With HSE06@PBE, we obtain for GaAl5As6 in Pmm2 a computed energy band gap of 2.13 eV.

Calculations on monoclinic GeSi₂ in C2/m, monoclinic (uniaxially strained by +3% along [100], zero transverse strain) with HSE06@PBE yield a computed energy band gap of 0.85 eV.

Calculations on CdZnO2 in P-4m2 (+0.75% uniaxial strain along [100]) with LDA yield a computed energy band gap of 0.00 eV.

In experiments on SnSSe (alloy, P-3m1), the band gap is 1.59 eV (nanostructure, diffuse reflectance). Calculations on trigonal SnSSe in P3m1, trigonal ((0001) biaxial strain, ε = +2.4%) with PBE0@PBE yield a computed energy band gap of 1.92 eV.

As measured, Sr2InTaO6 (P21/c) has a band gap of 3.84 eV (powder, diffuse reflectance). Calculations on Sr2InTaO6 in Fm-3m with HSE06@PBE yield a computed energy band gap of 5.95 eV.

Calculations on trigonal Mo₂SSe₂Te in P3m1, trigonal ((0001) biaxial strain, ε = +1.5%) with LDA yield a computed energy band gap of 0.30 eV.

With LDA, we obtain for trigonal GaAlAsSb in P3m1, trigonal (uniaxially strained by -1.6% along [0001]) a computed energy band gap of 0.30 eV.

When SrCu2Sb2 (P4/nmm) is measured, the band gap is 0 eV (a metal, no gap). With revTPSS, we obtain for tetragonal SrCu₂Sb₂ in P4/nmm, tetragonal a computed energy band gap of 0.00 eV.

With WC, we obtain for orthorhombic WHf₃O₈ in Cmmm, orthorhombic a computed energy band gap of 0.00 eV.

As measured, unstrained SiO2 (quartz, P3121) has a band gap of 9.0 eV (approximate). Calculations on SiO2 in P6222 (+2.4% biaxial strain in the (10-10) plane) with HSE06@PBE yield a computed energy band gap of 7.15 eV.

With GGA-PBE, we obtain for tetragonal ZrAgGe in I4/mmm, tetragonal (uniaxially strained by +1% along [110], zero transverse strain) a computed energy band gap of 0.00 eV.

With WC, we obtain for trigonal CoAg₂Cu₅ in P3m1, trigonal (uniaxially strained by -0.75% along [1-100]) a computed energy band gap of 0.00 eV.

With GGA-PBEsol, we obtain for tetragonal Mg₆CdZnO₈ in P4/mmm, tetragonal (uniaxially strained by -1% along [001]) a computed energy band gap of 1.36 eV.

With GGA-PBEsol, we obtain for AlAsO4 in I-4 (+1.6% biaxial strain in the (001) plane) a computed energy band gap of 4.35 eV.

With PBE0, we obtain for trigonal ordered Cs₀.₅Rb₀.₅Cl in P-3m1, trigonal ((0001) biaxial strain, ε = +1%) a computed energy band gap of 6.96 eV.

As measured, GeS0.25Se0.75 (alloy, Pnma) has a band gap of 1.27 eV (nanostructure, diffuse reflectance). With HSE06@PBE, we obtain for monoclinic ordered GeS₀.₂₅Se₀.₇₅ in Pm, monoclinic a computed energy band gap of 1.32 eV.